ZrPtIn in P-62m | SOGGA (remark: without LO-TO splitting) | maximum zone-center phonon frequency (no LO-TO splitting): 213 1/cm
Os4Al3Si (osmium aluminum silicide) in P4/mmm, no. 123 | HISS (remark: without LO-TO splitting) | maximum zone-center phonon frequency (no LO-TO splitting): 392 1/cm
intermetallic Fe2Co in P-3m1, no. 164, (0001) plane strained biaxially by +1.5% | r²SCAN (remark: without LO-TO splitting) | maximum zone-center phonon frequency (no LO-TO splitting): 304 1/cm
stannite-type CdCu2SiTe4, (001) biaxial strain, ε∥ = +1.5%, ε⊥ = 0 | HSE (remark: without LO-TO splitting) | maximum zone-center phonon frequency (no LO-TO splitting): 355 1/cm
ceria (CeO2) in Fm-3m, +2% biaxial strain in the (001) plane | GGA-PBEsol (remark: without LO-TO splitting) | maximum zone-center phonon frequency (no LO-TO splitting): 446 1/cm [expt.: unstrained CeO2 (fluorite, Fm-3m): highest zone-centre phonon 465 cm⁻¹]
In3Al2P3Sb2 in R3m, on the lattice of In3Al2As3Sb2 | GGA-PBEsol (remark: without LO-TO splitting) | maximum zone-center phonon frequency (no LO-TO splitting): 392 1/cm
Pb2TeCl2 in P-3m1 | WC (remark: without LO-TO splitting) | maximum zone-center phonon frequency (no LO-TO splitting): 167 1/cm
BaSr5SSe3Te2 in Cm, -1.6% uniaxial strain along [100] | GGA-PBEsol (remark: without LO-TO splitting) | maximum zone-center phonon frequency (no LO-TO splitting): 188 1/cm
chalcopyrite MgGeP2, strained +1.5% in shear between [100] and [001] | LC-ωPBE+SOC (remark: without LO-TO splitting) | maximum zone-center phonon frequency (no LO-TO splitting): 434 1/cm
InGa5BAs7 in R3m | GGA-PBEsol (remark: without LO-TO splitting) | maximum zone-center phonon frequency (no LO-TO splitting): 620 1/cm
1T-TiTe2 | vdW-DF2 (remark: without LO-TO splitting) | maximum zone-center phonon frequency (no LO-TO splitting): 217 1/cm
V3CuN (vanadium copper nitride) in Pm-3m, no. 221 | PET-OMat-S (machine-learned potential) (remark: without LO-TO splitting) | maximum zone-center phonon frequency (no LO-TO splitting): 757 1/cm
Sn2PtS3Se3 in P3m1, -2.4% uniaxial strain along [0001] | r2SCAN+D3(BJ) (remark: without LO-TO splitting) | maximum zone-center phonon frequency (no LO-TO splitting): 336 1/cm
ordered Ta0.75Nb0.25Al in Pm, no. 6 | r²SCAN (remark: without LO-TO splitting) | maximum zone-center phonon frequency (no LO-TO splitting): 353 1/cm
BaAu2Ga2 in I4/mmm, +2.25% uniaxial strain along [001] | r²SCAN (remark: without LO-TO splitting) | maximum zone-center phonon frequency (no LO-TO splitting): 161 1/cm
Hg2SeTe in R3m, +4.5% biaxial strain in the (11-20) plane | Stillinger-Weber (force field) (remark: without LO-TO splitting) | maximum zone-center phonon frequency (no LO-TO splitting): 199 1/cm
Pd in R-3m, no. 166 | r²SCAN (remark: without LO-TO splitting) | maximum zone-center phonon frequency (no LO-TO splitting): 193 1/cm
TiV2SiC4 in P3m1, on the lattice of TiMo2SiC4 | GGA-PBEsol (remark: without LO-TO splitting) | maximum zone-center phonon frequency (no LO-TO splitting): 652 1/cm
3R-MoSe2, under uniaxial strain of +0.5% in the [1-100] direction | rVV10 (remark: without LO-TO splitting) | maximum zone-center phonon frequency (no LO-TO splitting): 327 1/cm [expt.: MoSe2 (monolayer, P63/mmc): highest zone-centre phonon 355.1 cm⁻¹ (monolayer, 4 K, near-resonant Raman)]
Hg2Cd2Se3Te in P-4m2 | PET-OMat-S (machine-learned potential) (remark: without LO-TO splitting) | maximum zone-center phonon frequency (no LO-TO splitting): 166 1/cm
intermetallic FePt2Cd in P4/mmm, no. 123 | GGA-PBEsol (remark: without LO-TO splitting) | maximum zone-center phonon frequency (no LO-TO splitting): 260 1/cm
NaLiRb2S2 in C2 | PET-OMAD-S (machine-learned potential) (remark: without LO-TO splitting) | maximum zone-center phonon frequency (no LO-TO splitting): 551 1/cm
Fe2BiSbO8 in Immm, +1.6% uniaxial strain along [100] | SevenNet-0 (machine-learned potential) (remark: without LO-TO splitting) | maximum zone-center phonon frequency (no LO-TO splitting): 648 1/cm
Al3Ga2P2Sb3 in R3m, no. 160 | r²SCAN (remark: without LO-TO splitting) | maximum zone-center phonon frequency (no LO-TO splitting): 386 1/cm
Hf2SnTiO8 (hafnium tin titanium oxide) in Cmm2, no. 35 | r²SCAN (remark: without LO-TO splitting) | maximum zone-center phonon frequency (no LO-TO splitting): 796 1/cm
rock-salt ScS in Fm-3m, -1.5% uniaxial strain along [001] | HSE (remark: without LO-TO splitting) | maximum zone-center phonon frequency (no LO-TO splitting): 361 1/cm
LiNbO3-type TiZnO3 in R3c, no. 161 | r2SCAN+D3(BJ)-ATM (remark: without LO-TO splitting) | maximum zone-center phonon frequency (no LO-TO splitting): 788 1/cm
A15 PdTi3 | PET-OMAD-S (machine-learned potential) (remark: without LO-TO splitting) | maximum zone-center phonon frequency (no LO-TO splitting): 277 1/cm
Ga2In2S3Se in Cm, no. 8, (100) plane strained biaxially by +2% | SevenNet-0+D3(BJ) (machine-learned potential) (remark: without LO-TO splitting) | maximum zone-center phonon frequency (no LO-TO splitting): 299 1/cm
zinc-blende MgSe in F-43m, no. 216 | PET-MAD-S 1.6 (machine-learned potential) (remark: without LO-TO splitting) | maximum zone-center phonon frequency (no LO-TO splitting): 274 1/cm
InGaAlN3 (indium gallium aluminum nitride) in Cm, no. 8 | r²SCAN (remark: without LO-TO splitting) | maximum zone-center phonon frequency (no LO-TO splitting): 709 1/cm
intermetallic MgSc2Pd3 in P4/mmm, no. 123, uniaxial [110] strain of +3.6%, laterally clamped | PET-OMat-S (machine-learned potential) (remark: without LO-TO splitting) | maximum zone-center phonon frequency (no LO-TO splitting): 254 1/cm